{"formula": "Fe2PtAu", "sg": "P4/mmm", "xc": "PBEsol", "calculated bandgap energy [eV]": 0.00}
{"formula": "cubic InRh7", "sg": "Fm-3m, cubic", "case": "neutral vacancy on the Rh sublattice (next to 2 In and 10 Rh), In-rich environment, 32 atoms per supercell", "xc": "HSE06", "remark": "doubtful: it includes the strain energy of another functional's geometry", "energy of formation [eV]": 1.79}
{"formula": "tetragonal Zn4Pd3Mn", "sg": "P4/mmm, tetragonal", "xc": "PBEsol", "V/N [Å³ per atom]": 13.5}
{"formula": "tetragonal Pt6MnY", "sg": "P4/mmm, tetragonal", "case": "Zn incorporated on the Pt sublattice (next to 4 Mn and 8 Pt), substituted fraction x = 1/24", "xc": "HSE06", "density of states N(E) averaged over approximately EF ± 0.4 eV [states/eV per atom]": 0.488, "spin polarisation of the electronic states near the Fermi level [%]": -2.80, "maximum site-projected spin moment [Bohr magnetons]": 4.420}
{"formula": "rhombohedral Ni2PtSi3", "sg": "R3m, rhombohedral", "case": "neutral vacancy on the Pt sublattice, 24-atom supercell, referenced to the pure elements", "xc": "N12", "remark": "doubtful: it includes the strain energy of another functional's geometry", "energy of formation [eV]": 2.22}
{"formula": "monoclinic InAgS2O8", "sg": "C2/m, monoclinic", "xc": "PBEsol", "electron band mass [m_0]": 0.49}
{"formula": "tetragonal Sn2Nb", "sg": "I4/mmm, tetragonal", "xc": "PBEsol", "V/N [Å³ per atom]": 20.3, "experiment": "Sn2Nb (Fddd): volume = 22.12 Å³/atom (diffraction)"}
{"formula": "spinel GeCu2O4", "sg": "I41/amd, tetragonal", "case": "Zn incorporated on the Cu sublattice, substituted fraction x = 1/8", "xc": "r²SCAN", "remark": "not the ground state", "calculated maximum gap around the Fermi energy [eV]": 0.795, "calculated E_gap (HOMO-LUMO) [eV]": 0.795}
{"formula": "monoclinic ordered Cd0.125Zn0.875S", "sg": "Pm, monoclinic", "case": "In incorporated on the Zn sublattice (site 4 of 7), substituted fraction x = 1/14", "xc": "r²SCAN", "ΔE_sub [eV]": 1.97}
{"formula": "tetragonal NiCo2Fe2", "sg": "I4mm, tetragonal", "case": "(100) face, t_film = 7.4 Å", "xc": "HSEsol", "remark": "doubtful: the run may have ended in a false, metastable or unconverged electronic or spin state", "density of states N(E) averaged over approximately EF ± 0.2 eV [states/eV per atom]": 0.339, "spin polarisation of the electronic states near the Fermi level [%]": -33.29, "maximum site-projected spin moment [Bohr magnetons]": 3.244}
{"formula": "FeCoHfSi2", "sg": "I-4m2", "case": "(100) surface, 3.8 Å film", "xc": "PBEsol", "calculated bandgap energy [eV]": 0.00}
{"formula": "Mo2SSe2Te", "case": "As incorporated on the Se sublattice (site 2 of 2) in a sheet, substituted fraction x = 1/12", "xc": "r²SCAN", "remark": "doubtful", "WF [eV]": 4.99}